Calculated properties

Cd4P2Se [P-6m2] by PET-OMAD-S (machine-learned potential) => atomic volume 27.0 A^3/atom
VNiSb [F-43m] by SevenNet-l3i5 (machine-learned potential) => polycrystalline P-wave velocity 4.919 km/s, transverse elastic wave velocity in the polycrystal 2.381 km/s, Debye temperature (elastic) 309.0 K
AlAsInSb [P3m1, no. 156] by PET-MAD-S 1.6 (machine-learned potential) => atomic volume 28.9 A^3/atom
Sb2Se2Te [R-3m, no. 166] by PBE+D3 => lowest optical phonon frequency at Γ (imaginary shown as negative) 56.39 cm⁻¹
FeO6Sr2Ti [P4/mmm, no. 123] by PBEsol => atomic volume 11.3 A^3/atom
KLuFe6O8 [R-3] by PBE+U => length of lattice vector a 8.246 angstrom, lattice parameter c 10.07 angstrom
CdAl2Te4 [Fd-3m] by MACE-MPA-0+D3(BJ) (machine-learned potential) => polycrystalline P-wave velocity 3.664 km/s, transverse elastic wave velocity in the polycrystal 1.718 km/s, Debye temperature (elastic) 187.9 K
In6TeS5, sheet by PBE (remark: doubtful) => IP 6.30 eV
As3LaO8 [Cm, no. 8], pressurized to 3 GPa by LDA => calculated direct band gap 1.573 eV
Fe5Co4Pd [P4/mmm] by MS2 => net magnetic moment μ 2.20 μ_B/atom
As2GaIn3Sb2 [P-4m2, no. 115] by PBE (remark: doubtful) => Hill shear modulus 20.76 GPa, Hill Young's modulus E_H 53.84 GPa, elastic stiffness coefficient c11 69.56 GPa, elastic stiffness coefficient c12 29.48 GPa, elastic stiffness coefficient c13 33.04 GPa, elastic stiffness coefficient c33 66.39 GPa
ferroelectric LiNbO3 [R3c, no. 161], pressurized to 1.5 GPa by PBEsol => length of lattice vector a 5.110 angstrom, lattice parameter c 13.78 angstrom, crystal density 4.726 g/cm3, mean nearest-neighbour distance 1.912 angstrom, minimum distance from Li to its nearest neighbors 2.030 angstrom, distance from Li to its farthest first-shell neighbor 2.229 angstrom; vs lab value: LiNbO3 (hexagonal, R3c) at ambient pressure: a = 5.15, c = 13.86 Å (single crystal); LiNbO3 (trigonal, R3c) at ambient pressure: density 4.644 g/cm³ (293 K)
MgCoNi2C [P4/mmm], +1.5% shear strain between [100] and [001] by r2SCAN => density of states at the Fermi level 0.621 states/eV per atom, strain-induced change in total energy 0.635 meV/atom, tangential stress 1.227 GPa
CdMn3Te4 [P-3m1, no. 164] by MACE-MPA-0 (machine-learned potential) => elastic stiffness coefficient c44 14.48 GPa
K3NaMnCl6 [R-3c], spins ferromagnetic by PBE+U => largest atomic spin magnetic moment 4.584 μ_B
Mg2SSe6Si, freestanding sheet, biaxial in-plane strain ε = -0.75% by PW91 (remark: doubtful: the cells may differ in a second way, such as a distortion that only some of them made, so their differences needn't come from the stated change) => calculated direct band gap 0.958 eV
FeNi6Pt [P4/mmm, no. 123], (110)-plane biaxial strain: -1% by EAM (force field) => atomic volume 11.1 A^3/atom
cubic perovskite Br3CsGe by r2SCAN => atomic volume 33.8 A^3/atom
Rh [Fm-3m] by PBEsol => average DOS within approximately ±0.2 eV of the Fermi level 1.283 states/eV per atom, mean carrier speed at the Fermi energy 6.155 10⁵ m/s, Hill shear modulus 171.1 GPa, Hill Young's modulus E_H 429.2 GPa, elastic stiffness coefficient c11 462.5 GPa, elastic stiffness coefficient c12 205.9 GPa; vs lab value: shear modulus 153 GPa, Young's modulus 386 GPa (293 K, 99% purity), C11 413 GPa (single crystal), C12 193.5 GPa (single crystal, 300 K)
O5TiW [Pmc21, no. 26], under +0.75% shear between [001] and [010] by PBEsol (remark: doubtful: the cell may not be fully relaxed) => hole conductivity effective mass (directional harmonic mean) 1.708 mₑ
IrRh [Pmmm, no. 47], -1.5% strain along [001], no Poisson relaxation by optB88-vdW => average DOS within approximately ±0.2 eV of the Fermi level 1.116 states/eV per atom
MoTe4W [P-6m2, no. 187] by rVV10 => atomic volume 26.8 A^3/atom
LiZnCrF6 [P-31c] by PBE+U => length of lattice vector a 5.063 angstrom, lattice parameter c 9.059 angstrom
rhombohedral Al4C3 [R-3m] by revPBE => hole conductivity effective mass (directional harmonic mean) 0.741 mₑ